Within SevenNet-0 (machine-learned potential), Ni3ZnSi in Pm-3m (remark: without LO-TO splitting) is found to have a highest zone-center phonon frequency of 462 cm-1.

Within GGA-PBEsol, RbYOS in Pmm2 (remark: without LO-TO splitting) is found to have a highest zone-center phonon frequency of 424 cm-1.

Cs2AgInCl6 double perovskite was studied in PET-OMAD-S (machine-learned potential) (remark: without LO-TO splitting), where its highest zone-center phonon frequency equals 272 cm-1. In the lab, Cs2AgInCl6 (Fm-3m) shows a highest zone-centre phonon of 298 cm⁻¹ (powder, Raman spectroscopy).

Ru2SiO in P-6m2 was studied in MACE-MPA-0 (machine-learned potential) (remark: without LO-TO splitting), where its highest zone-center phonon frequency equals 428 cm-1.

B2 CsCl (ε_biax = +1% in the (001) plane) was studied in revPBE (remark: without LO-TO splitting), where its highest zone-center phonon frequency equals 65 cm-1. Experiment gives CsCl (Pm-3m) a highest zone-centre phonon of 101 cm⁻¹ (film, far-infrared transmission).

Within PBEsol+D3, ordered MgS0.75Te0.25 in P3m1 (remark: without LO-TO splitting) is found to have a highest zone-center phonon frequency of 396 cm-1.

LiIn2 in P-3m1 was studied in PET-OMAD-S (machine-learned potential) (remark: without LO-TO splitting), where its highest zone-center phonon frequency equals 311 cm-1.

YB6 in Pm-3m was studied in r²SCAN (remark: without LO-TO splitting), where its highest zone-center phonon frequency equals 1350 cm-1.

Within GGA-PBEsol, Li2ZrF6 in P-31m (-0.5% biaxial strain in the (0001) plane) (remark: without LO-TO splitting) is found to have a highest zone-center phonon frequency of 573 cm-1.

lonsdaleite Ge (ε_biax = +1.2% in the (0001) plane) was studied in GGA-PBEsol (remark: without LO-TO splitting), where its highest zone-center phonon frequency equals 286 cm-1. In the lab, unstrained Ge (4-layer polytype, P63/mmc) shows a highest zone-centre phonon of 299 cm⁻¹ (powder, Raman).

Al2NP in P3m1 (ε_biax = +0.5% in the (0001) plane) was studied in GGA-PBEsol (remark: without LO-TO splitting), where its highest zone-center phonon frequency equals 642 cm-1.

perovskite KNiF3 ((001) biaxial strain, ε_∥ = +1.5%, ε_⊥ = 0) was studied in MACE-MPA-0 (machine-learned potential) (remark: not the ground state; without LO-TO splitting), where its highest zone-center phonon frequency equals 389 cm-1. In experiments on unstrained KNiF3 (Pm-3m), the highest zone-centre phonon is 448 cm⁻¹ (at room temperature, by infrared reflectivity).

β-Sn3N4 was studied in MACE-MPA-0 (machine-learned potential) (remark: without LO-TO splitting), where its highest zone-center phonon frequency equals 705 cm-1.

Within MACE-MPA-0 (machine-learned potential), TiSi in Cmmm (+0.5% biaxial strain in the (010) plane) (remark: without LO-TO splitting) is found to have a highest zone-center phonon frequency of 369 cm-1.

Within GGA-PBE, Hf3Si3N8 in P-6 (remark: without LO-TO splitting) is found to have a highest zone-center phonon frequency of 942 cm-1.

Ni3AuCu2Sn2 in Pm was studied in PET-OMat-S (machine-learned potential) (remark: without LO-TO splitting), where its highest zone-center phonon frequency equals 217 cm-1.